Computed values

## HfZrAu$_4$ intermetallic in #12, (1 0 0) facet, 4.4 Å thick
DFT-PBEsol results
density of electronic states g(E) within roughly 0.2 eV on either side of the Fermi level: 0.954 states/eV per atom

## C1 N1 Nb1 Ta1 in #156, neutral Ta on the Nb site (TaNb), 36-atom host supercell, chemical potentials taken from the elemental phases
PET-OMat-S (machine-learned potential) results
energy of formation: -0.15 eV

## S1 Se1 W1, neutral S on the Se site (SSe) in a sheet, simulation box of 36 atoms
DFT-PBE results
remark: doubtful
ionisation energy: 5.11 eV

## CaLa2SnO6 in R-3, Bi substituting for Sn, 1 in 4
DFT-PBE results
cell spin magnetic moment: 0.924 μ_B
largest local spin magnetic moment μ$_{spin}$: 0.180 μ_B

## α-MoSi$_2$ in #139
AM05 results
density of electronic states g(E) within roughly 0.2 eV on either side of the Fermi level: 0.086 states/eV per atom

## VWN$_2$ (vanadium tungsten nitride) in #44, (1 0 0) facet, 5.6 Å thick
DFT-PBEsol results
surface energy: 2.99 J/m^2

## zinc-blende AlP in F-43m, neutral Al interstitial, 32-atom cell
HSE03 results
remark: doubtful
cell spin magnetic moment: 0.244 μ_B
largest local spin magnetic moment μ$_{spin}$: 0.015 μ_B

## RbLuSe$_2$ (rubidium lutetium selenide) in #166, Ba atom occupying a Rb lattice site (BaRb), 1 out of 7
DFT-PBE results
lattice parameter along the a axis: 4.168 Å
lattice parameter c: 23.53 Å
average of the 6 shortest interatomic distances from the doping site: 3.346 Å
relative change in volume per atom: -1.557 %

## Li$_4$MgBi$_3$ intermetallic in #139
RPBE results
Γ-point frequency of the computational cell's topmost phonon branch: 255.3 cm^-1

## CoFe intermetallic in #67
DFT-r2SCAN results
net magnetic moment μ: 2.27 μB/atom
observed: CoFe (CuZn type, Pm-3m): saturation moment per atom = 2.35 μB (0 K, ordered state)

## Sc$_2$InN$_3$ (scandium indium nitride) in #12, (1 0 0) facet, 4.8 Å thick
DFT-PBEsol results
surface energy: 2.37 J/m^2

## face-centered cubic Pb
DFT-PBE results
cell volume per atom: 31.8 Å^3/atom
observed: volume = 30.32 Å³/atom (diffraction)